{"compound": "spinel Sn3N4", "method": "PET-MAD-S 1.6+D3(BJ) (machine-learned potential)", "mean atomic volume [Å³/atom]": 13.1}
{"compound": "AgNi", "space_group": "P4/mmm", "system": "+1.2% uniaxial strain along [001]", "method": "EAM (force field)", "mean atomic volume [Å³/atom]": 14.6}
{"compound": "Bi1 Ga1 O3", "space_group": "R3c", "method": "SevenNet-l3i5 (machine-learned potential)", "mean atomic volume [Å³/atom]": 12.5}
{"compound": "B2 TiFe", "method": "TPSS", "mean atomic volume [Å³/atom]": 12.6, "measured": "volume 13.18 Å³/atom (diffraction)"}
{"compound": "N3 Ta1 Ti1 Zr1", "space_group": "P-3m1", "system": "P-3m1 chemical order, 33% hetero-pairs", "method": "PET-MAD-S 1.6 (machine-learned potential)", "mean atomic volume [Å³/atom]": 10.8}
{"compound": "MgAg2SiS4", "space_group": "P1", "method": "PBEsol", "mean atomic volume [Å³/atom]": 21.1}
{"compound": "ordered SnS0.4Se0.6", "space_group": "R-3m", "method": "PBE", "mean atomic volume [Å³/atom]": 26.6}
{"compound": "ordered In0.75Ga0.25P0.75Sb0.25", "space_group": "Pm", "system": "[010] axis strained uniaxially by +0.5%", "method": "PET-MAD-S 1.6 (machine-learned potential)", "mean atomic volume [Å³/atom]": 26.5}